Simulation summary

Q: What does r²SCAN+D3 give for Cr₂N (dichromium nitride) in P3̄1m (remark: in its own antiferromagnetic order)?
A: The magnetic moment is 0.00 μB/atom.

Q: What does rev-vdW-DF2 give for Cu₃Ba₂O₄Cl₂ in I4/mmm?
A: The magnetic moment is 0.07 μB/atom.

Q: What does PBE give for orthoferrosilite (ferrous metasilicate) (remark: in its own antiferromagnetic order)?
A: The magnetic moment is 0.00 μB/atom.

Task: estimate the vdW-DF2 result for perovskite samarium chromite (remark: in its own antiferromagnetic order; 4f moments left out).
Answer: magnetic moment 0.00 μB/atom

Task: estimate the PBE+U result for CsMnBr3 in P63/mmc (remark: in its own antiferromagnetic order).
Answer: magnetic moment 0.00 μB/atom

Q: What does rev-vdW-DF2 give for Zr5Ge3 in P63/mcm?
A: The magnetic moment is 0.00 μB/atom.

Q: What does revPBE+D3 give for half-Heusler BiPdGd (remark: in its own antiferromagnetic order)?
A: The magnetic moment is 0.00 μB/atom.

When ZnCr2S4 (Fd-3m) is measured, the saturation moment per atom is 0.8571 μB (single crystal, in a saturating field, 1.5 K, pulsed-field magnetisation).
Q: What does vdW-DF2 give for thiospinel zinc thiochromite (remark: in its own antiferromagnetic order)?
A: The magnetic moment is 0.00 μB/atom.

Experiment gives Cr2ZnSe4 (Fd-3m) a saturation moment per atom of 0.8571 μB (spinel, 2 K, magnetisation).
Q: What does HSEsol give for spinel Cr₂ZnSe₄?
A: The magnetic moment is 0.86 μB/atom.